DFT results

SnGeO4 (space group I4_1/a), (001) facet, 8.0 Å thick by MS2 -> calculated smallest direct gap 1.728 eV
W2Mo (space group I4/mmm) by r2SCAN+rVV10 -> electronic density of states near the Fermi level (within about 0.4 eV) 0.503 states/eV per atom
SnGe (space group Imm2), In substituting for Sn (In_Sn) (site 5 of 5), sublattice concentration 1/15 by PBEsol (remark: doubtful: it relaxed to a cell whose proportions differ from the given one's by over 8%) -> electronic density of states near the Fermi level (within about 0.4 eV) 0.128 states/eV per atom
NaBiSe2 (space group Fd-3m), (001) facet, 15.1 Å thick by LDA (remark: doubtful: it includes the strain energy of another functional's geometry) -> γ_surf 0.4 J/m²
tetragonal ZrOS (space group P4/nmm), (100) surface, 10.7 Å film by revPBE -> ionization potential 5.6 eV
Ga5InN6 (space group P3m1), neutral N vacancy (V_N) (site 2 of 6), 48-site supercell, all Δμ = 0 relative to the elemental phases by PBE -> defect formation enthalpy ΔH_f 1.0 eV
TaNbC2 (space group R-3m), (11-20) facet, 7.8 Å thick by LDA -> vacuum work function 4.2 eV
VCoCu (space group Imm2), (010) facet, 3.5 Å thick by PBE -> D(E_F) 1.205 states/eV per atom
InGaSbP (space group I212121) by SCAN -> calculated energy gap 0.5 eV
WMo2ReS8 (space group Pm), 2D slab, layer number N = 1 by PBE+D3(BJ) -> average nearest-neighbor distance ⟨d_NN⟩ 2.390 Å, distance between the outermost atomic planes 3.200 Å, a-axis length 3.140 Å, b lattice parameter 11.02 Å
pyrite FeS2 (space group Pa-3), (001) facet, 5.3 Å thick by PBE (remark: doubtful: it includes the strain energy of another functional's geometry) -> γ_surf 1.1 J/m²
rhombohedral Bi2Se3 (space group R-3m), sheet, 1 layer by PBE+D3(BJ) -> calculated smallest direct gap 1.302 eV; vs experimental value: Bi2Se3 (tetradymite-type, 6 quintuple layers, R-3m): optical gap 0.5 eV (few layers, film, 6 layers, optical absorption)
WSeTe (space group P3m1), Nb substituting for W (Nb_W) (site 1 of 4), sublattice concentration 1/12 by PBE+D3(BJ) -> a-axis length 3.396 Å, c lattice constant 26.33 Å, average distance from the dopant site to its 6 nearest neighbors 2.587 Å, volumetric strain based on volume per atom 0.247 %
ZrTiO4 (space group C2), (100) facet, 7.3 Å thick by PBEsol -> γ_surf 1.0 J/m²
Mg2CdZnO4 (space group P4/mmm), neutral O vacancy (next to 2 Cd and 4 Mg), 32-atom cell, from the pure elements by r2SCAN -> defect formation enthalpy ΔH_f 4.5 eV
Fe2SbAsS2 (space group P2_1) by PET-OMat-S (machine-learned potential) -> shear sound speed (polycrystalline) 3.801 km s⁻¹, Debye temperature from elastic wave velocities 502.4 K